DFT results

cubic FeNi in Pm-3m, No. 221 | MEAM (force field) | atomic volume 11.6 Å3/atom; vs experimental value: FeNi (P4/mmm): volume = 11.49 Å³/atom (diffraction)
rhombohedral ordered ZnSn₀.₅Ge₀.₅O₃ in R3, No. 146, Au_Zn (3-fold site), site fraction 1/8 | PBE+D3 (remark: doubtful: it includes the strain energy of another functional's geometry) | ΔE_sub 4.92 eV
HfPtS4, sheet | HSE06 | E_vac − E_CBM 4.94 eV
tetragonal LuCu₅ in I-4m2, No. 119, Y_Lu, 1-in-4 doping, with -2% equibiaxial strain parallel to (001) | PBEsol (remark: doubtful) | ΔE_sub 0.19 eV
monoclinic Na₅AgF₆ in P2/m, No. 10, neutral Vac_Na (site 3 of 3), 24 atoms per supercell, pure elements as reference | SevenNet-0 (machine-learned potential) | E_form 3.91 eV
CdTiCl₆, Nb_Ti in a sheet, site fraction 1/4 | HSE06 | calculated largest gap near EF 2.311 eV | calculated E_LUMO − E_HOMO 0.992 eV | net spin magnetic moment per cell 1 μB | largest atomic spin magnetic moment 0.743 μB
monoclinic NbSnS₃Se in Cm, No. 8 | r²SCAN+D3(BJ) | heat of formation -0.81 eV/atom
cubic manganese monoselenide (MnSe) in Fm-3m, No. 225, (001)-oriented surface, 12.8 Å thick film | r2SCAN | workfunction 3.91 eV
monoclinic SrHfZn₃CdSb₄ in Pm, No. 6 | PBEsol | atomic volume 24.0 Å3/atom
monoclinic ordered SnSi₀.₅Ge₁.₅N₄ in Pm, No. 6 | r²SCAN+rVV10 (remark: doubtful: it includes the strain energy of another functional's geometry) | ΔE_mix vs. P-6 Sn₃Ge₃N₈ and P-6 Si₃Ge₃N₈ 55.62 meV per atom
orthorhombic ordered Zn₀.₅Cd₀.₅Se₀.₅S₀.₂₅Te₀.₂₅ in Pmm2, No. 25 | PBEsol+D3(BJ) (remark: doubtful: it includes the strain energy of another functional's geometry) | ΔE_mix vs. Pmm2 Cd₄Se₂STe and Pmm2 Zn₄Se₂STe 14.96 meV per atom
CaZnC2O6 in R-3 | PBEsol | density 3.505 g/cc | mean nearest-neighbour (NN) spacing 1.481 Å | cell parameter a 4.821 Å | lattice constant c 15.92 Å | average distance between Ca and its 6 nearest neighbours 2.354 Å | average distance between Zn and its 6 nearest neighbours 2.100 Å; vs experimental value: density = 3.45 g/cm³ (minrecordite), a = 4.818, c = 16.029 Å (minrecordite)
rhombohedral Al₂NP in R-3m, No. 166, neutral Vac_Al, 28-site supercell | PBE | average DOS within approximately ±0.4 eV of the Fermi level 0.141 states/eV per atom
orthorhombic CoWP in Pnma, No. 62 | r²SCAN+rVV10 | average DOS within approximately ±0.4 eV of the Fermi level 0.554 states/eV per atom
monoclinic ordered In₀.₅Ga₁.₅BP₃ in C2, No. 5 | PBEsol | longitudinal sound velocity vl (polycrystalline) 6.652 km/s | aggregate shear-wave velocity VS 3.905 km/s | ΘD (elastic) 496.8 K
monoclinic ordered Sc₀.₆Al₀.₄N in C2/m, No. 12, Sr_Sc (site 2 of 2), site fraction 1/9 | PBE (remark: doubtful: it includes the strain energy of another functional's geometry) | ΔE_sub 5.82 eV
CdI2-type platinum(IV) selenide | LDA | heat of formation -0.42 eV/atom
rhombohedral ordered In₀.₅Ga₀.₅Se in R3m, No. 160 | PET-OMAD-S+D3(BJ) (machine-learned potential) | atomic volume 25.0 Å3/atom
Sc4AlGaN6 in C2/m, (010) surface, 9.2 Å film | r²SCAN0 | calculated E_gap 2.94 eV
tetragonal CuRh₂S₄ in I4₁/amd, No. 141, neutral Vac_S, 28-site supercell | PW91 | average DOS within approximately ±0.4 eV of the Fermi level 0.459 states/eV per atom
diarsenic triselenide (As₂Se₃), ultrathin sheet | LDA | ionization potential 5.17 eV
R-diniobium pentoxide(110) surface, 3.7 Å thick film | PBE | surface energy γ 0.57 J/m2
monoclinic VSnSe₄ in C2/m, No. 12, ultrathin sheet, 1 monolayer | LDA | workfunction 5.58 eV
InAlO3 in R3c, (11-20) surface, 5.2 Å film | PBE | ionization potential 6.35 eV